First-principles data

| Crystal | Symmetry | Case | Method | Remark | Result | experiment |
|---|---|---|---|---|---|---|
| K<sub>3</sub>NaTeSeO<sub>8</sub> | P3m1, trigonal | - | MACE-MPA-0 (machine-learned potential) | doubtful: the cell and its end members may not have kept one structure | energy of mixing from K3NaSe2O8 and K3NaTe2O8 in the P-3m1 structure 6.996 meV/atom | - |
| ScAlTaNbO<sub>8</sub> | Cm, monoclinic | - | LDA | - | electron effective mass 1.11 m_e | - |
| NbSi<sub>3</sub>C<sub>4</sub> | R3m, rhombohedral | (11-20) surface, d<sub>slab</sub> = 4.7 Å | PBEsol | - | work function 4.69 eV | - |
| Nb₄SSeTe₆ | - | atomically thin sheet | r2SCAN | doubtful: it includes the strain energy of another functional's geometry | energy of mixing from Nb2SeTe3 and Nb2STe3 as such sheets -0.478 meV/atom | - |
| 1T-SnSe2 | P-3m1 | sheet, 1 layer | PET-OMat-S (machine-learned potential) | doubtful: it includes the strain energy of another functional's geometry | formation energy -0.34 eV/atom | - |
| In<sub>3</sub>As<sub>2</sub>Sb | P1, triclinic | neutral indium vacancy defect (site 5 of 6), simulation box of 24 atoms | PBEsol | doubtful | net spin moment of the cell 0.027 μB; largest spin moment on one atom 0.004 μB | - |
| antimony selenide | Pnma, orthorhombic | freestanding sheet, 2L | RPBE+D3 | - | hole mass (harmonic mean over directions) 0.671 m_e | - |
| Al<sub>2</sub>PAs | R3m, rhombohedral | - | TPSS | - | calculated band gap 1.48 eV | - |
| Li2ZrTeO6 | R3 | neutral Li vacancy (site 1 of 2), 40-atom cell, from the pure elements | r2SCAN | - | formation energy 5.48 eV | - |
| indium scandium nitride (InSc<sub>2</sub>N<sub>3</sub>) | P3m1, trigonal | (11-20) surface, d<sub>slab</sub> = 3.4 Å | LDA | - | calculated band gap 1.44 eV | - |
| half-Heusler ZrCoBi | - | (110) surface, d<sub>slab</sub> = 10.9 Å | PBEsol | - | ionization potential 4.06 eV | - |
| ScAl3N4 | Pmm2 | Pb substituting for Al (site 2 of 2), 1 in 12 | PET-OMat-S (machine-learned potential) | - | substitution energy 5.25 eV | - |
| palladium ditelluride | P-3m1, trigonal | - | PBE | - | density of states within about 0.2 eV of the Fermi level 0.492 states/eV per atom | - |
| Ag-In-Sn compound Ag<sub>2</sub>InSn | P2<sub>1</sub>/m, monoclinic | (010) surface, d<sub>slab</sub> = 7.4 Å | r2SCAN | doubtful: it includes the strain energy of another functional's geometry | surface energy 0.48 J/m2 | - |
| B2 potassium bromide | - | - | PBEsol | - | volume 30.1 Å³/atom | KBr (Fm-3m): volume = 35.69 Å³/atom (diffraction) |
| cubic CoCuO₈Rh₄ | F4̄3m, No. 216 | - | PBE | - | magnetic moment 0.26 μB/atom | - |